vacancy-ordered double perovskite cesium hexachlorotungstate(IV) (#225); revTPSS; volume 31 Å³ per atom [lab value: volume = 29.87 Å³/atom (293 K, diffraction)]
CsRbPdHgI6 (#131); HSE06 (remark: doubtful: it includes the strain energy of another functional's geometry); energy relative to the I-4m2 order -0.192 meV/atom
CaSnS3 (#160); PBE; mean electron mass 0.55 electron masses
K2La2Si3O10 (#139); PBEsol; mean electron mass 0.47 electron masses
1T-HfSe2 (P-3m1), -0.5% uniaxial strain along [11-20]; rev-vdW-DF2; energy relative to the unstrained cell 0.233 meV/atom; uniaxial stress, positive in tension -0.603 GPa
ilmenite-type manganese metastannate, P = 3 GPa; SevenNet-0 (machine-learned potential); volume 12 Å³ per atom [lab value: MnSnO3 (R-3) at ambient pressure: volume = 12.02 Å³/atom (diffraction)]
WSnS3Te (P3m1); MACE-MPA-0 (machine-learned potential) (remark: doubtful: it includes the strain energy of another functional's geometry); energy of formation -0.2 eV per atom
VSnS4 (#164), [1-100] axis strained uniaxially by +0.5%; PBE+D3(BJ); volume 20 Å³ per atom
zirconium tetrachloride (#13), sheared by +2.25% between the [010] and [001] axes; PBE+D3(BJ) (remark: doubtful); hole mass (harmonic mean over directions) 1.868 m_e
Cd2WMoO8 (#3); PBE+rVV10L (remark: doubtful: the k-points may have missed a band edge, or a crossing of bands); mean electron mass 1.58 electron masses
PbSiSe2Te, two-dimensional structure; LDA (VWN); density of states within about 0.2 eV of the Fermi level 0.384 states/eV per atom
Ge2SSe (#31), biaxially strained by +1.2% in the (010) plane; rev-vdW-DF2; volume 23 Å³ per atom
bismuth sulfide (#166), +1.5% biaxial strain in (0001), no Poisson relaxation; PBEsol0; calculated band gap 1.9 eV [lab value: unstrained Bi2S3 (orthorhombic, Pnma): band gap = 1.3 eV]
CuNi (P-6m2), at 7.5 GPa; PBEsol (remark: doubtful); net moment 0.0 μB per atom
PtNi3Si4 (Pm), -3% uniaxial strain along [010]; PBE; density of states within about 0.2 eV of the Fermi level 0.328 states/eV per atom; energy relative to the unstrained cell 3.617 meV/atom; uniaxial stress, positive in tension -3.084 GPa
Sn3Ge2Si (#8); vdW-DF-cx; density of states within about 0.2 eV of the Fermi level 0.072 states/eV per atom
CoNiB2 (#11), [001] axis strained uniaxially by -2.4%; PBEsol (remark: doubtful: the average over energy may be far from the value at the Fermi level itself, and can even change the other way); density of states within about 0.2 eV of the Fermi level 0.457 states/eV per atom
In2GaAl2P5 (#8), biaxially strained by -1% in the (001) plane; GFN1-xTB (tight binding); energy relative to the unstrained cell 1.614 meV/atom; mean in-plane stress, positive in tension -1.135 GPa
BaSrTiPbO6 (#216); PBEsol; energy of formation -2.5 eV per atom
AuAl (Fd-3m); LDA; lowest optical phonon at the zone centre (negative if imaginary) 81.49 cm⁻¹
Y2SSe2 (P-6m2), -1% biaxial strain in the (0001) plane; SCAN; volume 29 Å³ per atom
hafnium ditelluride (#164); PBE+D3(BJ); volume 29 Å³ per atom
VSn4S9Se (#156), biaxially strained by +2.4% in the (0001) plane; PBE+D3(BJ); net moment 0.1 μB per atom
PtNi3Al4 (#123), biaxially strained by +2.4% in the (001) plane; revPBE (remark: doubtful: it includes the strain energy of another functional's geometry); energy relative to the unstrained cell 1.163 meV/atom